Simulation summary

IrY2Si (Amm2), +2% uniaxial strain along [001], other dimensions held
functional: DFT-PBEsol
density of states within about 0.2 eV of the Fermi energy: 0.707 states/eV per atom
mean Fermi velocity ⟨vF⟩: 3.013 10⁵ m/s
E_strained − E_unstrained: 3.660 meV/atom
applied uniaxial stress (σ > 0 for tension): 2.676 GPa

HgBeS2 (P-4m2)
functional: hybrid DFT (HSE06)
calculated minimum direct band gap: 2.120 eV
hole effective mass mh* harmonically averaged over directions: 0.381 m_0

Mg3CaTe4 (P-43m)
functional: PET-OMat-S (machine-learned potential)
Voigt–Reuss–Hill shear modulus: 7.73 GPa
Young's modulus (Voigt–Reuss–Hill average): 21.42 GPa
ω_max(Γ) of the simulation cell: 256.4 cm^-1
ΔE_mix vs. F-43m MgTe and F-43m CaTe: 19.40 meV/atom
Poisson's ratio (Voigt–Reuss–Hill average): 0.386
polycrystalline longitudinal sound velocity: 3.448 km/s

AgCuIn2 (Amm2)
functional: DFT-PBEsol
remark: without LO-TO splitting
maximum zone-center phonon frequency (no LO-TO splitting): 177 cm^-1

PdCu (R-3m)
functional: PET-OMat-S (machine-learned potential)
average volume per atom: 13.6 Å^3/atom
lab value: PdCu (Pm-3m): volume = 13.34 Å³/atom (diffraction)

In3Sc2Y (P4/mmm)
functional: optB86b-vdW
remark: doubtful: it includes the strain energy of another functional's geometry
formation enthalpy: -0.48 eV per atom

Pd3Si2 (R-3m), +2.4% biaxial strain in the (0001) plane
functional: DFT (r2SCAN)
lowest zone-centre optic mode frequency (negative when imaginary): 59.96 cm^-1

VRh (P2/m)
functional: vdW-DF3-opt1
average volume per atom: 13.3 Å^3/atom
lab value: VRh (P4/mmm): volume = 13.58 Å³/atom (diffraction)

PbGa2MgN4 (I-42m)
functional: TASK
hole effective mass mh* harmonically averaged over directions: 0.375 m_0

Ba2SbZnN (P4/mmm)
functional: optB88-vdW
elastic stiffness c44: 20.83 GPa
Poisson's ratio (Voigt–Reuss–Hill average): 0.273
polycrystalline longitudinal sound velocity: 3.782 km/s
polycrystalline shear wave velocity: 2.112 km/s
Debye temperature from elastic constants: 227.8 K

SrBaTe2O6 (R-3)
functional: MACE-MPA-0+D3(BJ) (machine-learned potential)
average volume per atom: 19.5 Å^3/atom

ZrPtGa (P63/mmc)
functional: DFT (r2SCAN)
density of states within about 0.2 eV of the Fermi energy: 0.518 states/eV per atom

AlB3Sb3As (Pm)
functional: optB88-vdW
calculated band gap: 0.00 eV

Li3YSc2S3Te3 (P31m), +1.6% biaxial strain in the (10-10) plane, other dimensions held
functional: hybrid DFT (HSE06)
mean nearest-neighbour (NN) spacing: 2.564 Å
minimum first-shell distance around S: 2.425 Å
distance from S to its farthest first-shell neighbor: 2.750 Å

LaMg4Ba (F-43m)
functional: AM05
average volume per atom: 29.9 Å^3/atom

Mg4NiCu (I422)
functional: PET-OMat-S (machine-learned potential)
formation enthalpy: -0.14 eV per atom

HfCaF6 (Fm-3m)
functional: hybrid DFT (HSE06)
ρ_calc: 3.554 g cm⁻³
mean nearest-neighbour (NN) spacing: 2.036 Å
a-axis length: 8.534 Å
average Hf-site bond length (6 nearest neighbors): 2.004 Å
lab value: a = 8.462 Å (ordered ReO3 type, cubic, 298 K)

Zn2HgS2Te (P3m1)
functional: DFT (r2SCAN)
a-axis length: 4.077 Å
cell length c: 20.38 Å
ρ_calc: 5.923 g cm⁻³
mean nearest-neighbour (NN) spacing: 2.437 Å

Al2Ni4ZrHf (P-6m2)
functional: hybrid DFT (HSE06)
average volume per atom: 14.3 Å^3/atom

Sr2OIBr (Ima2)
functional: r²SCAN+D3(BJ)
me*: 0.34 m_0

Ag2SnF6 (P-31m)
functional: PET-MAD-S 1.6 (machine-learned potential)
formation enthalpy: -2.07 eV per atom

CdSn3O4 (Amm2)
functional: rVV10
formation enthalpy: -1.30 eV per atom

Al2Ag3Cd3 (P-62m)
functional: hybrid DFT (HSE06)
calculated band gap: 0.00 eV

Ru2TiCN2 (Cm)
functional: DFT-PBEsol
lowest zone-centre optic mode frequency (negative when imaginary): 84.47 cm^-1

A15 PdV3 (Pm-3n)
functional: BEEF-vdW
formation enthalpy: -0.08 eV per atom

GaIn3PSb3 (R3m), at 1 GPa
functional: DFT-PBEsol
average volume per atom: 30.1 Å^3/atom

BaBi2O4 (R-3m)
functional: HSE06+D3
calculated minimum direct band gap: 3.761 eV

CdTlAsSe (R3m)
functional: PET-OMat-S (machine-learned potential)
elastic stiffness c44: 13.85 GPa
Poisson's ratio (Voigt–Reuss–Hill average): 0.320
polycrystalline longitudinal sound velocity: 3.136 km/s
polycrystalline shear wave velocity: 1.614 km/s
Debye temperature from elastic constants: 170.9 K

lithium aluminum diselenide (LiAlSe2) (I-42d)
functional: HISS
calculated minimum direct band gap: 4.299 eV
lab value: LiAlSe2 (Pna21): band gap = 3.6 eV (powder, optical band gap)

SnCd3S4 (I-42m)
functional: hybrid DFT (HSE06)
remark: doubtful: it includes the strain energy of another functional's geometry
formation enthalpy: -0.59 eV per atom

ordered In0.25Al0.75Sb (Pmm2), -1.6% uniaxial strain along [100]
functional: DFT (r2SCAN)
remark: without LO-TO splitting
maximum zone-center phonon frequency (no LO-TO splitting): 334 cm^-1

Sn2Ru6Zr3Ge (Immm)
functional: hybrid DFT (HSE06)
formation enthalpy: -0.86 eV per atom